formula & space group & case & functional & remark & result & lab value \\
\hline
elemental tantalum & Im$\bar{3}$m, #229 & - & GGA-PBEsol & - & density of states within about 0.2 eV of the Fermi level 1.356 states/eV per atom; mean Fermi velocity 5.896 10⁵ m/s & - \\
ordered Mg$_{0.5}$Hg$_{0.5}$O & P3m1, #156 & - & LDA & - & formation energy -1.50 eV per atom & - \\
ordered In$_{0.5}$Al$_{0.5}$P$_{0.5}$Sb$_{0.5}$ & Pmm2, #25 & - & PBE+D3 & - & volume 27.6 Å³ per atom & - \\
YGa$_2$N$_3$ & Immm, #71 & - & rev-vdW-DF2 & - & calculated smallest direct gap 0.719 eV & - \\
Ag$_3$Cu$_3$Sn$_2$ & Pmm2, #25 & - & revTPSS & - & density of states within about 0.2 eV of the Fermi level 0.258 states/eV per atom & - \\
ZrSe2 & - & sheet, +3% uniaxial strain in its plane, at right angles to a shortest lattice vector & GGA-PBEsol & - & lowest optical phonon at the zone centre (negative if imaginary) 100.4 cm⁻¹ & - \\
KLaZr$_2$O$_6$ & Pmm2, #25 & pressure: 8 GPa & LDA & - & calculated band gap 3.13 eV & - \\
GaAlO$_3$ & R3c, #161 & -3% [0001] uniaxial strain, lateral dimensions fixed & SevenNet-l3i5 (machine-learned potential) & without LO-TO splitting & highest zone-center phonon 713 cm⁻¹ & - \\
ZrTi$_2$Si$_2$Ge & Cmmm, #65 & - & GGA-PBEsol & - & volume 15.7 Å³ per atom & - \\
YSc$_2$N$_3$ & P4/mmm, #123 & -1.5% (100) biaxial strain & GGA-PBEsol & - & calculated band gap 0.00 eV & - \\
ZrSiN$_2$O & Cc, #9 & - & SevenNet-0+D3(BJ) (machine-learned potential) & - & lowest optical phonon at the zone centre (negative if imaginary) 109.5 cm⁻¹ & - \\
ordered Mg$_{0.5}$Zn$_{0.5}$HF & Cmmm, #65 & - & GGA-PBE & - & hole mass (harmonic mean over directions) 0.764 m_e & - \\
LiBiNF & P3m1 & - & rev-vdW-DF2 & - & density 6.305 g/cm³; mean distance to the nearest neighbour 2.085 Å; lattice constant a 3.383 Å; lattice constant c 6.613 Å; mean distance from the Li site to its first shell of neighbours 2.003 Å & - \\
AuInSn$_3$ & Cc, #9 & +0.5% (100) biaxial strain & GGA-PBE & - & lattice constant a 12.14 Å; lattice constant b 6.755 Å; lattice constant c 6.425 Å; density 8.421 g/cm³; mean distance to the nearest neighbour 2.906 Å; shortest distance from Au to its first shell of neighbours 2.892 Å & - \\
ordered Ge$_{0.25}$Si$_{0.75}$ & Cm, #8 & - & SCAN & - & electron effective mass 0.25 electron masses & - \\
niobium(III) nitride & Fm$\bar{3}$m, #225 & - & GGA-PBE & - & bulk modulus 309 GPa & bulk modulus = 319 GPa (on a polycrystal) \\
K & Im-3m & - & GGA-PBEsol & - & bulk modulus 4 GPa & bulk modulus = 3.12 GPa (298 K) \\
CdB$_4$Si & Pmmm, #47 & - & PET-MAD-S 1.6 (machine-learned potential) & - & lowest optical phonon at the zone centre (negative if imaginary) -193.1 cm⁻¹ & - \\
Pd$_4$Pt$_2$Si$_3$ & Amm2, #38 & - & GGA-PBEsol & - & volume 14.1 Å³ per atom & - \\
hafnium(IV) telluride & P$\bar{3}$m1, #164 & - & vdW-DF-cx & doubtful & mean Fermi velocity 5.070 10⁵ m/s & - \\
TiVO$_4$ & - & freestanding sheet & PW91 & - & density of states within about 0.2 eV of the Fermi level 0.550 states/eV per atom; spin polarisation near the Fermi level 99.94 %; largest spin moment on one atom 0.849 μB & - \\
Mn$_3$Sn & P6$_3$/mmc, #194 & (0001)-layered antiferromagnetic order & AM05 & - & calculated band gap 0.00 eV & - \\
HfVS$_4$ & P2$_1$/c, #14 & - & GGA-PBEsol & - & formation energy -1.11 eV per atom & - \\
NaAuO & Cmme & - & GGA-PBEsol & - & bulk modulus 47 GPa & - \\